With PBE+D3(BJ), we obtain for monoclinic MoWTe$_4$ [Cm] a calculated lowest direct bandgap of 0.960 eV. In the lab, GeO2 (P42/mnm) shows a band gap of 4.68 eV (rutile, 10 K, optical absorption). Calculations on rutile germanium oxide with HSE06@PBE yield a calculated lowest direct bandgap of 2.963 eV. In the lab, ZrO2 (tetragonal, P42/nmc) shows a smallest direct gap of 5.87 eV (film, nanostructure, 5 nm layers in Al2O3 nanolaminate, Al2O3 absorption subtracted, optical transmission and reflection). Calculations on ZrO2 [P42/nmc] with mBJ yield a calculated lowest direct bandgap of 5.149 eV. Calculations on orthorhombic AlInPAs [Pmm2] with HSE06@PBE yield a calculated lowest direct bandgap of 1.820 eV. Calculations on rhombohedral CdPbSeTe [R3m] (under 4 GPa pressure) with DFT (PBE) (remark: doubtful: the gap is so narrow that the bands may be crossed or inverted) yield a calculated lowest direct bandgap of 0.879 eV. Calculations on tetragonal MgCd$_2$SSe$_2$ [I$\bar{4}$m2] with PBE0 yield a calculated lowest direct bandgap of 2.909 eV. As measured, GaP (F-43m) has a smallest direct gap of 2.78 eV (298 K, at zone centre). With GW (G0W0 from PBE), we obtain for cubic gallium monophosphide a calculated lowest direct bandgap of 2.788 eV. Calculations on rhombohedral MoTeSe [R3m] ((0001)-plane biaxial strain: +3%) with DFT (PBEsol) yield a calculated lowest direct bandgap of 1.122 eV. Calculations on tetragonal Zr$_3$HfO$_8$ [P$\bar{4}$m2] ((001)-plane biaxial strain: -4.5%) with DFT (PBE) yield a calculated lowest direct bandgap of 4.455 eV. With DFT (PBEsol), we obtain for rhombohedral AlInO$_3$ [R32] ((10$\bar{1}$0)-plane biaxial strain: -1%) a calculated lowest direct bandgap of 2.877 eV. Calculations on trigonal SnSi$_5$C$_6$ [P3m1] (uniaxial strain ε = -3% along [1$\bar{1}$00]) with HSE06@PBE yield a calculated lowest direct bandgap of 3.262 eV. Calculations on trigonal H$_2$CdO$_2$ [P$\bar{3}$m1] ((0001)-plane biaxial strain: -0.5%) with GW (G0W0 from PBE) yield a calculated lowest direct bandgap of 4.010 eV. Calculations on LaBiAl2O6 [P-3m1] (on the lattice of LaYAl2O6) with DFT (PBE) yield a calculated lowest direct bandgap of 2.657 eV. Calculations on Ag5Cl3Br2 [Immm] with HSE06@PBE yield a calculated lowest direct bandgap of 2.233 eV. Calculations on rhombohedral InY$_2$ScO$_6$ [R3] with BLYP yield a calculated lowest direct bandgap of 3.921 eV. Calculations on TeSnO4 [Cmmm] with PBE0@PBE yield a calculated lowest direct bandgap of 3.441 eV. Calculations on orthorhombic Ti$_2$SnPb$_3$O$_9$ [Cmmm] with AM05 yield a calculated lowest direct bandgap of 2.360 eV. In experiments on AlGa2N3 (alloy, P63mc), the band gap is 4.09 eV (film, photoluminescence peak). Calculations on trigonal AlGa$_2$N$_3$ [P3m1] with PBE0@PBE yield a calculated lowest direct bandgap of 4.073 eV. With DFT (r2SCAN), we obtain for monoclinic Al$_2$PAs [Pm] a calculated lowest direct bandgap of 1.746 eV. With DFT (PBEsol), we obtain for monoclinic Na$_2$H$_8$AsPO$_{10}$ [Pm] (under 6 GPa pressure) a calculated lowest direct bandgap of 4.487 eV. With HSE06@PBE, we obtain for trigonal Ga$_3$InTe$_2$Se$_2$ [P3m1] (+2% (0001) biaxial strain, out-of-plane dimension fixed) a calculated lowest direct bandgap of 0.386 eV. With PBE0@PBE, we obtain for BaHgF4 [R-3m] (at 8 GPa) a calculated lowest direct bandgap of 5.423 eV. Calculations on orthorhombic CdMg$_3$F$_8$ [Cmmm] (uniaxial strain ε = +4.5% along [100]) with DFT (PBEsol) yield a calculated lowest direct bandgap of 4.985 eV. With DFT (LDA), we obtain for rhombohedral SnSb$_2$O$_6$ [R3] (uniaxial strain ε = +0.5% along [11$\bar{2}$0]) a calculated lowest direct bandgap of 1.899 eV.